Calculated properties

Compound; Space group; System; Theory; Result; observed
hcp Tl; -; under biaxial strain of +0.5% in the (0001) plane; DFT (PBE); "lattice constant a 3.635 Å; longest distance from Tl to its first shell of neighbours 3.635 Å"; unstrained Tl (hcp, P63/mmc): a = 3.46, c = 5.52 Å (298 K)
AgCu2Pt; F-43m; 6 GPa; DFT (r2SCAN); "lattice constant a 6.028 Å; density 13.04 g/cm³; mean distance to the nearest neighbour 2.610 Å; mean distance from the Pt site to its 8 nearest neighbours 2.610 Å"; -
Na2Sr2CS; P-6; -1.5% uniaxial strain parallel to [0001]; DFT (PBEsol); "lattice constant a 7.247 Å; lattice constant c 8.464 Å; density 3.433 g/cm³; mean distance to the nearest neighbour 2.781 Å; shortest distance from S to its first shell of neighbours 2.817 Å; longest distance from S to its first shell of neighbours 3.092 Å"; -
InGaNAs; R3m; -; DFT (PBE); "lattice constant a 3.812 Å; lattice constant c 18.77 Å; density 5.767 g/cm³; mean distance to the nearest neighbour 2.158 Å; shortest distance from As to its first shell of neighbours 2.413 Å; longest distance from As to its first shell of neighbours 2.669 Å"; -
hexagonal Ta5Si3; P63/mcm; -1% biaxial strain in the (0001) plane; DFT (PBE); "lattice constant a 7.450 Å; lattice constant c 5.307 Å; density 12.88 g/cm³; mean distance to the nearest neighbour 2.596 Å; shortest distance from Si to its first shell of neighbours 2.580 Å; longest distance from Si to its first shell of neighbours 3.070 Å"; "unstrained Ta5Si3 (P63/mcm): a = 7.469 Å; unstrained Ta5Si3 (hexagonal, P63/mcm): density = 13060 kg/m³"
hexagonal Gd2O3; P-3m1; -4.5% uniaxial strain along [1-100]; DFT (PBEsol); "lattice constant a 3.607 Å; lattice constant c 5.914 Å; density 8.724 g/cm³; mean distance to the nearest neighbour 2.255 Å; shortest distance from Gd to its first shell of neighbours 2.213 Å; longest distance from Gd to its first shell of neighbours 2.662 Å"; unstrained Gd2O3 (body-centred cubic, Ia-3): density = 7.407 g/cm³ (288 K)
EuPt2Se3; P41212; -; PBE+U; "lattice constant a 7.074 Å; lattice constant c 12.85 Å"; -
WO3; P-421m; +1% biaxial strain in the (001) plane; DFT (PBE); "lattice constant a 7.723 Å; lattice constant c 3.869 Å; density 6.672 g/cm³; mean distance to the nearest neighbour 1.814 Å; shortest distance from W to its first shell of neighbours 1.810 Å; longest distance from W to its first shell of neighbours 2.077 Å"; unstrained WO3 (monoclinic, P21/c): density = 7.2 g/cm³
MnFe2Co; P2/m; under biaxial strain of -1% in the (001) plane; DFT (PBE); "lattice constant a 2.435 Å; lattice constant b 3.961 Å; lattice constant c 4.742 Å; density 8.325 g/cm³; mean distance to the nearest neighbour 2.435 Å; shortest distance from Fe to its first shell of neighbours 2.435 Å"; -
BaSrZr2O6; Amm2; -1.5% uniaxial strain parallel to [010]; DFT (PBEsol); "lattice constant a 8.337 Å; lattice constant b 5.795 Å; lattice constant c 5.935 Å; density 5.830 g/cm³; mean distance to the nearest neighbour 2.208 Å; shortest distance from Sr to its first shell of neighbours 2.700 Å"; -
AuGaS2; C2/m; -; DFT (PBE); "lattice constant a 6.401 Å; lattice constant b 3.628 Å; lattice constant c 7.091 Å; density 7.445 g/cm³; mean distance to the nearest neighbour 2.513 Å; β of the conventional cell 116.4 °"; -
Si6CGe5; P3m1; under biaxial strain of +3% in the (0001) plane; DFT (PBEsol); "lattice constant a 3.920 Å; lattice constant c 18.49 Å; density 3.669 g/cm³; mean distance to the nearest neighbour 2.310 Å; shortest distance from Si to its first shell of neighbours 1.895 Å; longest distance from Si to its first shell of neighbours 2.407 Å"; -
PdNi3Si4; Pm; -; DFT (PBE); "lattice constant a 5.308 Å; lattice constant b 3.372 Å; lattice constant c 5.794 Å; density 6.323 g/cm³; mean distance to the nearest neighbour 2.322 Å; β of the conventional cell 90.29 °"; -
Sn5O6; P21/c; +1.2% uniaxial strain parallel to [001]; rev-vdW-DF2; "lattice constant a 13.73 Å; lattice constant b 4.876 Å; lattice constant c 5.915 Å; density 5.789 g/cm³; mean distance to the nearest neighbour 2.096 Å; shortest distance from O to its first shell of neighbours 2.094 Å"; -
AgCuTa2O6; R32; +1% uniaxial strain parallel to [0001]; DFT (PBEsol); "lattice constant a 5.297 Å; lattice constant c 14.20 Å; density 9.088 g/cm³; mean distance to the nearest neighbour 2.026 Å; shortest distance from Ag to its first shell of neighbours 2.254 Å; longest distance from Ag to its first shell of neighbours 2.254 Å"; -
Gd6Ni16Ge7; Fm-3m; -; PBE+U; lattice constant a 12.03 Å; -
SnC; R3m; -; DFT (PBE); "lattice constant a 3.595 Å; lattice constant c 44.07 Å; density 6.603 g/cm³; mean distance to the nearest neighbour 2.201 Å; shortest distance from C to its first shell of neighbours 2.200 Å; longest distance from C to its first shell of neighbours 2.208 Å"; -
BaBiO2Cl; Cmcm; under biaxial strain of +1% in the (001) plane; DFT (LDA); "lattice constant a 5.840 Å; lattice constant b 12.68 Å; lattice constant c 5.604 Å; density 6.624 g/cm³; mean distance to the nearest neighbour 2.474 Å; shortest distance from O to its first shell of neighbours 2.177 Å"; BaBiO2Cl (Cmcm): a = 5.88, b = 12.945, c = 5.677 Å (single crystal, single-crystal X-ray diffraction, on the paper's own axes)
In2GaAl2Sb5; R3m; -0.5% uniaxial strain along [1-100]; DFT (PBE); "lattice constant a 4.502 Å; lattice constant c 55.45 Å; density 4.907 g/cm³; mean distance to the nearest neighbour 2.727 Å; shortest distance from Ga to its first shell of neighbours 2.690 Å; longest distance from Ga to its first shell of neighbours 2.740 Å"; -
Mo4S3Se2Te3; Pm; under biaxial strain of +3% in the (001) plane; PBE+D3(BJ); "lattice constant a 5.854 Å; lattice constant b 3.408 Å; lattice constant c 12.89 Å; density 6.599 g/cm³; mean distance to the nearest neighbour 2.511 Å; shortest distance from S to its first shell of neighbours 2.398 Å"; -
SnGeO2; -; two-dimensional (2D) nanosheet, uniaxially strained by -1.2% along a shortest lattice vector; DFT (PBE); "lattice constant a 4.995 Å; lattice constant b 5.468 Å; mean distance to the nearest neighbour 1.992 Å; height between the outermost atoms 2.599 Å; longest distance from Ge to its first shell of neighbours 1.985 Å; transverse strain in the plane -0.247 %"; -
trigonal Se; P3221; under biaxial strain of -1% in the (0001) plane; PBE+D3(BJ); "lattice constant a 4.020 Å; lattice constant c 5.163 Å; density 5.444 g/cm³; mean distance to the nearest neighbour 2.450 Å; shortest distance from Se to its first shell of neighbours 2.450 Å; longest distance from Se to its first shell of neighbours 2.450 Å"; "unstrained Se (grey hexagonal, P3121): a = 4.366, c = 4.959 Å; unstrained Se (hexagonal-rhombohedral, gray, P3121): density = 4.8 g/cm³"
Mg2ZrTiS6; R3; -; DFT (PBE); "lattice constant a 6.356 Å; lattice constant c 17.47 Å; density 3.098 g/cm³; mean distance to the nearest neighbour 2.477 Å; shortest distance from Ti to its first shell of neighbours 2.401 Å; longest distance from Ti to its first shell of neighbours 2.514 Å"; -
MoSeS; P-3m1; -1.5% uniaxial strain parallel to [11-20]; r²SCAN+D3(BJ); "lattice constant a 3.230 Å; lattice constant c 25.40 Å; density 6.049 g/cm³; mean distance to the nearest neighbour 2.456 Å; shortest distance from Se to its first shell of neighbours 2.505 Å; longest distance from Se to its first shell of neighbours 2.517 Å"; -
PbCd2S3; Cc; -; DFT (PBEsol); "lattice constant a 7.348 Å; lattice constant b 13.59 Å; lattice constant c 6.955 Å; density 5.382 g/cm³; mean distance to the nearest neighbour 2.557 Å; β of the conventional cell 110.1 °"; -
GaAlN2; Pmn21; -; DFT (PBEsol); "lattice constant a 3.146 Å; lattice constant b 5.447 Å; lattice constant c 5.093 Å; density 4.746 g/cm³; mean distance to the nearest neighbour 1.902 Å; shortest distance from Ga to another atom 1.936 Å"; -
Co3Cu; P-3m1; -0.75% biaxial strain in the (11-20) plane; DFT (PBEsol); "lattice constant a 2.453 Å; lattice constant c 15.99 Å; density 9.516 g/cm³; mean distance to the nearest neighbour 2.413 Å; shortest distance from Co to its first shell of neighbours 2.393 Å; longest distance from Co to its first shell of neighbours 2.513 Å"; -
Al3InN4; I4/mmm; +1.2% uniaxial strain parallel to [001]; DFT (PBEsol); "lattice constant a 4.250 Å; lattice constant c 8.484 Å; density 5.458 g/cm³; mean distance to the nearest neighbour 2.066 Å; shortest distance from In to its first shell of neighbours 2.125 Å; longest distance from In to its first shell of neighbours 2.269 Å"; -
Hf2Ti2AlN3; P63/mmc; +2% biaxial strain in the (0001) plane; DFT (r2SCAN); "lattice constant a 3.163 Å; lattice constant c 23.66 Å; density 8.453 g/cm³; mean distance to the nearest neighbour 2.268 Å; shortest distance from Hf to its first shell of neighbours 2.208 Å; longest distance from Hf to its first shell of neighbours 2.276 Å"; -
PdZnP4; Pc; -2% uniaxial strain along [001]; DFT (PBEsol); "lattice constant a 5.957 Å; lattice constant b 4.878 Å; lattice constant c 7.411 Å; density 4.952 g/cm³; mean distance to the nearest neighbour 2.246 Å; shortest distance from P to its first shell of neighbours 2.198 Å"; -
Y2PtZn; P4/mmm; under biaxial strain of -0.5% in the (001) plane; DFT (PBE); "lattice constant a 3.536 Å; lattice constant c 7.057 Å; density 8.248 g/cm³; mean distance to the nearest neighbour 3.039 Å; shortest distance from Zn to its first shell of neighbours 3.105 Å; longest distance from Zn to its first shell of neighbours 3.105 Å"; -
InGaN2; P3m1; -; DFT (r2SCAN); "lattice constant a 3.365 Å; lattice constant c 5.509 Å; density 6.533 g/cm³; mean distance to the nearest neighbour 1.998 Å"; -